Computed values

With WC, we obtain for VNb₂TaO₈ (Pm) a net spin moment of 0.2 Bohr magnetons per atom.
With LDA (VWN), we obtain for SrMgPt₆O₈ (Pm3̄) (at the lattice parameters of CaMgPt₆O₈) a calculated bandgap of 0.0 eV.
Calculations on Hf₃AlC₂ (P6₃/mmc) (at the lattice parameters of Ti₃AlC₂) with GGA-PBEsol yield an elastic modulus C33 of 516.5 GPa, an elastic modulus C44 of 198.4 GPa, a VRH Poisson's ratio of 0.267, a longitudinal sound speed in the polycrystalline material of 6.581 km s⁻¹, a transverse wave speed c_T in a polycrystalline solid of 3.710 km s⁻¹ and an elastic-constant Debye temperature T_D of 530.5 K.
With r²SCAN+D3(BJ), we obtain for L21 AuCuZn₂ (+2% axial strain along [111] at fixed cross-section) a DOS within ~0.2 eV of E_F of 0.237 states/eV per atom and a mean Fermi velocity ⟨v_F⟩ of 14.08 10⁵ m/s.
With GGA-PBEsol, we obtain for cubic SrTiO3 (Pm-3m) (-1% uniaxial strain along [001]) (remark: without LO-TO splitting) a highest optical phonon frequency at Γ of 554 cm-1. When unstrained SrTiO3 (cubic perovskite, Pm-3m) is measured, the highest zone-centre phonon is 546 cm⁻¹ (earlier experimental reports).
Calculations on MnBr₂ (C2/m) (+1.6% isotropic strain within the (001) plane) with MS2 (remark: doubtful) yield a CBM effective mass of 1.89 m₀.
Calculations on Au₃In₄Sn₂ (P3̄m1) (ordered P3̄m1 structure with 33% unlike-atom pairs) with GGA-PBEsol yield a formation energy per atom of -0.2 eV atom⁻¹.
With GGA-PBE, we obtain for a sheet of ZrSnTe4 (-0.8% biaxial strain in its plane) an E_vac − E_F of 5.2 eV.